Simulation summary

Formula, Space group, Method, Cell volume per atom [Å^3/atom], experiment
K3YF6, P21/c, r2SCAN, 18.5, -
perovskite LuGaO3, Pnma, LDA, 10.3, -
Sm7Ag33In8, "F-43m, cubic", r2SCAN, 20.2, -
SnCl2F2, "I4/mmm, tetragonal", r²SCAN+rVV10, 23.6, -
YMnGa, "P4/nmm, tetragonal", r2SCAN, 20.8, -
Li2AuAs, F-43m, r2SCAN, 15.3, -
Li15Y3Cu2, P4/mmm, r2SCAN, 21.4, -
T2-MgAl2C2, -, r2SCAN, 11.3, "volume = 11.49 Å³/atom (298 K, diffraction)"
LiF·2H2O, "P42/m, tetragonal", r²SCAN+rVV10, 8.9, -
K3NdIr2O9, P-3m1, r2SCAN, 13.8, -
NiMnO(AsO4), "C2/c, monoclinic", r2SCAN, 11.7, -
Zn(N3)2, "C2, monoclinic", r2SCAN, 14.1, -